Bi3Se4 (R-3m), under 0.5 GPa by GFN1-xTB (tight binding) (remark: doubtful: it relaxed to a cell whose proportions differ from the given one's by over 8%) => volume 25.6 Å³/atom [experiment: Bi3Se4 (R-3m) at ambient pressure: volume = 29.67 Å³/atom (diffraction)]